PET-OMAD-S (machine-learned potential) run on L21 TiCu₂Al, under 8 GPa pressure finished: GH = 60.17 GPa, E_VRH = 161.2 GPa, elastic stiffness c11 = 198.2 GPa, elastic stiffness c12 = 152.8 GPa, elastic stiffness c44 = 112.8 GPa, ν_VRH = 0.340
GLLB-SC run on tetragonal InAl₂N₃ [I4̄m2, no. 119], ε_biax = -1.5% in the (001) plane (remark: doubtful) finished: mh* (harmonic average over directions) = 0.625 m0
PBEsol run on trigonal ordered Mg₀.₅Zn₀.₅Se [P3m1, no. 156], ε_biax = +2% in the (0001) plane finished: strain perpendicular to the (0001) plane = -1.561 %
r²SCAN run on tetragonal SrAg₂Ge₂ [I4/mmm, no. 139] finished: density of states N(E) averaged over approximately EF ± 0.2 eV = 0.293 states/eV per atom
PBEsol run on rhombohedral RbBiS₂ [R3̄m, no. 166] finished: calculated Eg = 1.3 eV; vs measured: band gap = 1.36 eV (300 K, thermal gap)
LDA run on rock salt BaO [Fm3̄m, no. 225], under 6 GPa pressure (remark: doubtful) finished: directionally averaged linear coefficient of thermal expansion (CTE) at 300 K = 6.296 10⁻⁶/K, Grüneisen constant γ at 300 K = 1.067; vs measured: BaO (Fm-3m) at ambient pressure: Grüneisen parameter = 1.56; BaO (cubic, Fm-3m) at ambient pressure: linear thermal expansion coefficient = 17.8 10⁻⁶/K
PBEsol run on Lu [P63/mmc] finished: phonon-induced electrical resistivity in the c direction at 300 K = 24.41 micro-ohm cm, electron-phonon interaction constant lambda = 0.570, electron mean free path (EMFP) at 300 K = 2.696 nm; vs measured: resistivity = 34.7 μΩ cm (along c, 295 K, handbook value), electron–phonon coupling constant = 0.31
revPBE run on alpha-B₆O finished: calculated direct band gap = 1.897 eV
PBEsol run on rock salt SrTe [Fm3̄m, no. 225], under 1 GPa pressure finished: lattice constant a = 6.543 angstrom, density = 5.104 g/cc, mean nearest-neighbor separation = 3.271 angstrom, min. Te–1NN distance = 3.271 angstrom, longest Te–neighbour distance in the first coordination sphere = 3.271 angstrom, volume strain εV = -2.575 %; vs measured: SrTe (rock salt, Fm-3m) at ambient pressure: a = 6.65 Å; SrTe (rock-salt, Fm-3m) at ambient pressure: density = 4.83 g/cm³
WC run on zinc-blende BeS [F-43m], at 3 GPa finished: mh* (harmonic average over directions) = 0.448 m0
r2SCAN+SOC run on tetragonal LaC2 [I4/mmm], +2.4% biaxial strain in the (001) plane, other dimensions held finished: density of states N(E) averaged over approximately EF ± 0.2 eV = 0.342 states/eV per atom, Fermi velocity averaged over the Fermi surface = 7.281 10⁵ m/s, strain energy = 12.45 meV atom⁻¹, mean in-plane stress (negative in compression) = 4.536 GPa
PBE+D3(BJ) run on rock-salt BaS [Fm-3m], +0.8% biaxial strain in the (001) plane (remark: without LO-TO splitting) finished: highest Γ-point phonon frequency = 157 1/cm; vs measured: unstrained BaS (Fm-3m): highest zone-centre phonon = 150 cm⁻¹ (infrared reflection TO mode)
SevenNet-l3i5 (machine-learned potential) run on cubic TiF₂ [Fm3̄m, no. 225] finished: average volume per atom = 12 Å³ per atom; vs measured: volume = 11.42 Å³/atom (diffraction)
r²SCAN run on B3 AlP, [001]–[110] shear strain: +1.5% finished: strain energy = 0.918 meV atom⁻¹, shearing stress (τ) = 1.000 GPa
PBEsol run on rhombohedral ordered Ge₀.₅Si₀.₅C [R3m, no. 160], ε_biax = +3% in the (0001) plane finished: lowest q = 0 optical phonon frequency ν_opt (minus sign if imaginary) = 161.7 1/cm, average κL at 300 K = 125.7 W/mK, 300 K lattice thermal conductivity (LTC) transverse to the c axis = 143.4 W/mK, average κL at 300 K (isotopically pure) = 157.4 W/mK
PBE+D3(BJ) run on rhombohedral Al₂NP [R3m, no. 160] finished: lowest q = 0 optical phonon frequency ν_opt (minus sign if imaginary) = 149.8 1/cm